Calculated properties

Ge2CO2 (I-4m2, tetragonal), two-dimensional crystal, 2-layer-thick film
functional: PBEsol+D3(BJ)
electron affinity: 5.9 eV

HfZr2N3 (Immm), (001) surface, 9.6 Å film
functional: GGA-PBE
work function: 2.7 eV

MgHf2O5 (Cmcm)
functional: GGA-PBE
elastic Debye temperature: 424.5 K

Ag2CuSn (P21/m), (010) surface, 6.8 Å film
functional: GGA-PBEsol
surface energy: 0.9 J/m²

NaLaGa8 (C2/m), (010) surface, 4.4 Å film
functional: GGA-PBE
work function: 4.0 eV

TaMoS2Se2 (P3m1, trigonal), aluminum substituting for molybdenum, on 1 of 4 sublattice sites
functional: GGA-PBE
density of states within about 0.4 eV of the Fermi level: 0.572 states/eV per atom

rock-salt TiN (Fm-3m), (001) surface, 12.6 Å film
functional: WC
density of states within about 0.2 eV of the Fermi level: 0.350 states/eV per atom

YNiAl (P31m, trigonal), lithium substituting for nickel (9-fold site), on 1 of 9 sublattice sites
functional: LDA
density of states within about 0.4 eV of the Fermi level: 0.742 states/eV per atom

BiSbSe2Te (R-3m), sheet, 1 layer
functional: HSE
computed smallest direct gap: 1.761 eV
measured: bulk BiSbSe2Te (alloy, R-3m): band gap 0.16 eV (300 K, onset of infrared transmittance)

ordered AgAl0.5Ga0.5S2 (I-4, tetragonal), neutral aluminum antisite on the gallium site, 32-atom supercell, elemental reference states
functional: GGA-PBEsol
defect formation energy: -1.0 eV

delta-WC
functional: r²SCAN
lattice constant a: 2.912 Å
lattice constant c: 2.836 Å
measured: a = 2.9, c = 2.828 Å (WC type)

CdHfRe2Fe2 (Pm)
functional: AM05
net moment: 0.4 μB per atom